Computed values

formula & symmetry & system & theory & remark & top optical phonon [cm-1] & observed \\
\hline
In5Ga2P5As2 & R3m & - & HSE & without LO-TO splitting & 371 & - \\
TaS2 & R-3m & -1.6% uniaxial strain along [1-100] & HSE06+D3(BJ) & without LO-TO splitting & 406 & unstrained TaS2 (2H, P63/mmc): highest zone-centre phonon 404 cm⁻¹ (single crystal, 300 K, Raman spectroscopy) \\
KNaBa2Br6 & R3, rhombohedral & under biaxial strain of -1.5% in the (0001) plane & r²SCAN & without LO-TO splitting & 141 & - \\
TiSi3C4 & P-4m2 & at 16 GPa & GGA-PBEsol & without LO-TO splitting & 918 & - \\
Al2PSb & Pmc21, orthorhombic & under uniaxial strain of +1.2% in the [001] direction & r2SCAN+D3(BJ)-ATM & without LO-TO splitting & 420 & - \\
SrCa2Ga & P4/mmm, tetragonal & - & GGA-PBEsol & without LO-TO splitting & 171 & - \\
Hg3SSe2 & P3m1, trigonal & under 4 GPa pressure & PET-OMat-S (machine-learned potential) & without LO-TO splitting & 279 & - \\
Cu2ZnGeTe4 & I-4 & - & DFT-LDA & without LO-TO splitting & 214 & - \\
Ca2Al2S2Se3 & P-3m1, trigonal & - & rVV10 & without LO-TO splitting & 548 & - \\
MgCN2 & R-3m & -1% biaxial strain in the (11-20) plane & r²SCAN & without LO-TO splitting & 2192 & - \\
RbScO2 & P63/mmc, hexagonal & - & HSE & without LO-TO splitting & 611 & - \\
In4GaP5 & I-4, tetragonal & under uniaxial strain of -4.5% in the [100] direction & HSE & without LO-TO splitting & 365 & - \\